crystal; space group; system; theory; remark; result; experiment
PtSiS; P213; neutral Si vacancy, 24-atom cell, from the pure elements; r²SCAN+rVV10; doubtful: it includes the strain energy of another functional's geometry; formation enthalpy 4.35 eV; -
MoCrAl intermetallic; I4mm; -; GGA-PBEsol; -; Debye temperature derived from elastic moduli 510.7 K; -
Ga2NP; P3m1; point defect Cu_i (q = 0), 36-atom supercell; PBE+D3(BJ); -; average DOS within approximately ±0.4 eV of the Fermi level 0.076 states/eV per atom; -
ZrSnS4; P2/m; -; PBE+D3(BJ); -; softest optical mode frequency at q = 0 (negative if unstable) 38.94 cm^-1; -
GeSi7; Cmm2; (010) surface, 19.0 Å film, hydrogen-capped; GGA-PBEsol; -; ionisation energy 4.37 eV; -
silicon(IV) oxide (SiO2); C2; point defect Vac_O (q = 0) (site 4 of 5), 24-atom cell, O-rich growth conditions; GGA-PBE; doubtful: it includes the strain energy of another functional's geometry; formation enthalpy 5.15 eV; -
ZnAsS (010); Pnma; 5.5 Å thick; GGA-PBEsol; -; WF 4.89 eV; -
WMoSe4 (tungsten molybdenum selenide); C2/m; -; PBE+D3(BJ); -; calculated bandgap energy 0.79 eV; Mo0.5W0.5Se2 (monolayer, P63/mmc): optical gap = 1.57 eV (monolayer, 300 K, photoluminescence)
LiTaO3; Cmcm; (100) surface, 9.9 Å film; MACE-MPA-0+D3(BJ) (machine-learned potential); -; surface energy σ 0.40 J/m2; -
titanium monoaluminide (TiAl); P-3m1; point defect Nb_Ti, 1 of 18 replaced; GGA-PBE; -; ΔE_sub 0.35 eV; -
TiCoNi2Al2 intermetallic; Amm2; point defect Vac_Al (q = 0) (next to 4 Al, 4 Co, 4 Ni and 2 Ti), 24-atom supercell; GGA-PBEsol; -; "mean radial shift ⟨Δr⟩ of the defect's first neighbours (negative if inward) -0.004 Å; maximum host-atom displacement Δr_max 0.100 Å"; -
YSc2Al2N5; C2/m; -; GGA-PBEsol; -; electron effective mass 0.31 m_e; -
GaAl2P3; Imm2; (010) surface, 17.4 Å film; DFT-LDA; -; E_vac − E_CBM 4.53 eV; -
tuite (Ca3P2O8); -; point defect Vac_Ca (q = 0) (10-fold site), 52-atom supercell; mBJ; -; "total spin moment per cell 2 μ_B; maximum atom-resolved spin moment 0.453 μ_B"; -
Cs2O; R-3m; (11-20) surface, 6.4 Å film; GGA-PBE; -; surface energy σ 0.17 J/m2; -
LaYAl2O6 (lanthanum yttrium aluminum oxide); P4/mmm; -; TPSS; -; calculated bandgap energy 3.14 eV; -